DFT results

DFT-HSE06 run on CsAlAsH [P3m1], +0.8% biaxial strain in the (0001) plane finished: a = 4.178 Å, c lattice constant = 6.641 Å, density = 3.901 g cm⁻³, average nearest-neighbor distance ⟨dNN⟩ = 2.156 Å, minimum first-shell distance around As = 2.520 Å, distance from As to its farthest first-shell neighbor = 2.520 Å
DFT-r2SCAN run on rhombohedral TiV2NiSi2 [R-3m, #166] finished: a = 3.725 Å, c lattice constant = 23.25 Å, density = 4.718 g cm⁻³, average nearest-neighbor distance ⟨dNN⟩ = 2.411 Å
r²SCAN+rVV10 run on C5H10N2Te2 [C2/c], at 6 GPa finished: a = 9.767 Å, length of lattice vector b = 8.979 Å, c lattice constant = 7.392 Å, density = 3.621 g cm⁻³, average nearest-neighbor distance ⟨dNN⟩ = 1.239 Å
DFT-r2SCAN run on rhombohedral Ga4In3P5As2 [R3m, #160], under biaxial strain of -3% in the (0001) plane finished: a = 3.911 Å, c lattice constant = 70.53 Å, density = 4.948 g cm⁻³, average nearest-neighbor distance ⟨dNN⟩ = 2.398 Å, minimum first-shell distance around P = 2.341 Å, distance from P to its farthest first-shell neighbor = 2.548 Å
DFT-PBEsol run on tetragonal TiMoCo3Pt3 [P-4m2, #115], under biaxial strain of -1.5% in the (001) plane finished: a = 3.681 Å, c lattice constant = 7.700 Å, density = 14.42 g cm⁻³, average nearest-neighbor distance ⟨dNN⟩ = 2.600 Å, minimum first-shell distance around Pt = 2.596 Å, distance from Pt to its farthest first-shell neighbor = 2.733 Å
DFT-HSE06 run on KTaO3 [Pm-3m] finished: a = 3.988 Å, density = 7.018 g cm⁻³, average nearest-neighbor distance ⟨dNN⟩ = 2.159 Å, minimum first-shell distance around Ta = 1.994 Å, distance from Ta to its farthest first-shell neighbor = 1.994 Å [measured: a = 3.988 Å (cubic perovskite, X-ray diffraction), density = 7.022 g/cm³ (cubic perovskite, calculated from crystal structure)]
DFT-HSE06 run on Li2HgGeS3Se [Cm] finished: a = 7.978 Å, length of lattice vector b = 7.892 Å, c lattice constant = 6.851 Å, density = 4.351 g cm⁻³, average nearest-neighbor distance ⟨dNN⟩ = 2.329 Å
DFT-PBEsol run on tetragonal ZnLuAlSe4 [I-4, #82], at 1 gigapascals finished: a = 6.436 Å, c lattice constant = 7.773 Å, density = 6.016 g cm⁻³, average nearest-neighbor distance ⟨dNN⟩ = 2.447 Å, minimum first-shell distance around Se = 2.387 Å, distance from Se to its farthest first-shell neighbor = 2.781 Å
DFT-r2SCAN run on trigonal GaBP2 [P3m1, #156], under biaxial strain of +0.8% in the (11-20) plane finished: a = 3.527 Å, c lattice constant = 11.93 Å, density = 3.701 g cm⁻³, average nearest-neighbor distance ⟨dNN⟩ = 2.109 Å, minimum first-shell distance around Ga = 2.253 Å, distance from Ga to its farthest first-shell neighbor = 2.366 Å
DFT-PBEsol run on CoCu6Al [P4/mmm] finished: a = 3.609 Å, c lattice constant = 7.065 Å, density = 8.432 g cm⁻³, average nearest-neighbor distance ⟨dNN⟩ = 2.510 Å
DFT-r2SCAN run on orthorhombic Zr2WRu3Si3 [Amm2, #38], under biaxial strain of -3% in the (001) plane finished: a = 3.621 Å, length of lattice vector b = 10.64 Å, c lattice constant = 6.852 Å, density = 9.476 g cm⁻³, average nearest-neighbor distance ⟨dNN⟩ = 2.498 Å, minimum first-shell distance around Si = 2.347 Å
DFT-PBEsol run on tetragonal MnPdGa2 [P4/mmm, #123] (remark: not the ground state) finished: a = 2.780 Å, c lattice constant = 6.973 Å, density = 9.271 g cm⁻³, average nearest-neighbor distance ⟨dNN⟩ = 2.604 Å
rev-vdW-DF2 run on orthorhombic SbH3 [Ama2, #40] (remark: doubtful) finished: a = 7.080 Å, length of lattice vector b = 7.346 Å
r²SCAN+D3(BJ) run on triclinic C7H5Br2NO2 [P-1, #2] finished: a = 4.287 Å, length of lattice vector b = 8.677 Å, c lattice constant = 11.72 Å, density = 2.393 g cm⁻³, average nearest-neighbor distance ⟨dNN⟩ = 1.238 Å, minimum first-shell distance around H = 0.978 Å [measured: a = 4.259, b = 8.674, c = 12.083 Å (single crystal, 293 K, single-crystal X-ray diffraction, on the paper's own axes)]
r²SCAN+D3(BJ) run on triclinic C8H6N2O2Te4 [P-1, #2], under biaxial strain of +1% in the (010) plane finished: a = 4.229 Å, length of lattice vector b = 6.805 Å, c lattice constant = 11.80 Å, density = 3.432 g cm⁻³, average nearest-neighbor distance ⟨dNN⟩ = 1.364 Å, minimum first-shell distance around H = 1.086 Å
DFT-r2SCAN run on rhombohedral In4Al3NAs6 [R3m, #160] finished: a = 4.076 Å, c lattice constant = 70.22 Å, density = 4.948 g cm⁻³, average nearest-neighbor distance ⟨dNN⟩ = 2.436 Å
DFT-r2SCAN run on rhombohedral Mg2NiGaO6 [R3, #146], under biaxial strain of +1% in the (0001) plane finished: a = 5.069 Å, c lattice constant = 12.99 Å, density = 4.703 g cm⁻³, average nearest-neighbor distance ⟨dNN⟩ = 1.914 Å, minimum first-shell distance around O = 1.866 Å, distance from O to its farthest first-shell neighbor = 2.121 Å
DFT-r2SCAN run on tetragonal Sc5Ag4Al [P4/mmm, #123] finished: a = 3.408 Å, c lattice constant = 17.08 Å, density = 5.718 g cm⁻³, average nearest-neighbor distance ⟨dNN⟩ = 2.941 Å
DFT-r2SCAN run on orthorhombic Ca2Nb2SnGe [Cmcm, #63], ε_[010] = -0.5%, uniaxial finished: a = 5.840 Å, length of lattice vector b = 16.52 Å, c lattice constant = 5.834 Å, density = 5.396 g cm⁻³, average nearest-neighbor distance ⟨dNN⟩ = 2.901 Å, minimum first-shell distance around Sn = 2.927 Å
DFT-HSE06 run on rhombohedral Mg2Zn3SSe4 [R3m, #160] finished: a = 4.050 Å, c lattice constant = 49.96 Å, density = 4.161 g cm⁻³, average nearest-neighbor distance ⟨dNN⟩ = 2.458 Å
r²SCAN+D3(BJ) run on C12H10N2Te2 [P1], at 1.5 GPa finished: a = 5.119 Å, length of lattice vector b = 6.847 Å, c lattice constant = 8.593 Å, density = 2.612 g cm⁻³, average nearest-neighbor distance ⟨dNN⟩ = 1.248 Å, minimum first-shell distance around C = 1.088 Å
DFT-r2SCAN run on rhombohedral Ag2F3 [R-3c, #167], starting from the R-3c structure finished: a = 6.021 Å, density = 6.310 g cm⁻³, average nearest-neighbor distance ⟨dNN⟩ = 2.217 Å, minimum distance from Ag to any other atom = 2.188 Å
DFT-HSE06 run on cubic Ba2AlBiO6 [Fm-3m, #225] finished: a = 8.100 Å, density = 7.582 g cm⁻³, average nearest-neighbor distance ⟨dNN⟩ = 2.151 Å
DFT-r2SCAN run on B19 TiAu, ε_[010] = -0.75%, uniaxial finished: a = 4.611 Å, length of lattice vector b = 2.961 Å, c lattice constant = 4.940 Å, density = 12.05 g cm⁻³, average nearest-neighbor distance ⟨dNN⟩ = 2.831 Å, minimum first-shell distance around Au = 2.831 Å [measured: TiAu (Pmma): a = 4.632, b = 2.949, c = 4.886 Å (polycrystal, 300 K, X-ray diffraction, on the paper's own axes)]
DFT-r2SCAN run on Ba4Co4SiGe3 [I4mm], +1% biaxial strain in the (001) plane finished: a = 5.706 Å, c lattice constant = 20.09 Å, density = 5.233 g cm⁻³, average nearest-neighbor distance ⟨dNN⟩ = 2.631 Å, minimum first-shell distance around Ge = 2.338 Å, distance from Ge to its farthest first-shell neighbor = 2.340 Å
DFT-r2SCAN run on CoNiSi2 [P21/m] finished: a = 4.711 Å, length of lattice vector b = 2.848 Å, c lattice constant = 6.623 Å, density = 6.495 g cm⁻³, average nearest-neighbor distance ⟨dNN⟩ = 2.328 Å, ∠(a, c) of the conventional cell = 90.03 deg
DFT-PBEsol run on tetragonal Fe2Rh8Zn2SnPb3 [I4/mmm, #139], ε_[001] = -1.6%, uniaxial finished: a = 5.984 Å, c lattice constant = 13.61 Å, density = 12.31 g cm⁻³, average nearest-neighbor distance ⟨dNN⟩ = 2.696 Å, minimum first-shell distance around Pb = 2.723 Å, distance from Pb to its farthest first-shell neighbor = 2.992 Å
HSE06+D3 run on monoclinic benzene (C6H6), under biaxial strain of -3% in the (001) plane finished: a = 5.464 Å, length of lattice vector b = 5.396 Å, c lattice constant = 8.077 Å, density = 1.162 g cm⁻³, average nearest-neighbor distance ⟨dNN⟩ = 1.083 Å, minimum first-shell distance around C = 1.083 Å
DFT-HSE06 run on wurtzite ZnSe [P6_3mc, #186], ε_[11-20] = +3%, uniaxial finished: a = 4.021 Å, c lattice constant = 6.568 Å, density = 5.108 g cm⁻³, average nearest-neighbor distance ⟨dNN⟩ = 2.468 Å, minimum first-shell distance around Se = 2.468 Å, distance from Se to its farthest first-shell neighbor = 2.489 Å [measured: unstrained ZnSe (wurtzite, P63mc): a = 4, c = 6.54 Å (300 K), density = 5.266 g/cm³]
DFT-r2SCAN run on rhombohedral ScRh4In3 [R-3m, #166] finished: a = 4.534 Å, c lattice constant = 22.10 Å, density = 10.14 g cm⁻³, average nearest-neighbor distance ⟨dNN⟩ = 2.751 Å, minimum first-shell distance around In = 2.737 Å, distance from In to its farthest first-shell neighbor = 2.799 Å
DFT-PBEsol run on rhombohedral MgY2Ni9 [R3m, #160] finished: a = 4.841 Å, c lattice constant = 23.67 Å, density = 7.573 g cm⁻³, average nearest-neighbor distance ⟨dNN⟩ = 2.499 Å, minimum first-shell distance around Ni = 2.391 Å, distance from Ni to its farthest first-shell neighbor = 2.445 Å
DFT-PBEsol run on Ba2UCrO6 [Fm-3m] finished: a = 8.240 Å, density = 7.844 g cm⁻³, average nearest-neighbor distance ⟨dNN⟩ = 2.185 Å [measured: a = 8.297 Å (experimental value quoted from Galasso)]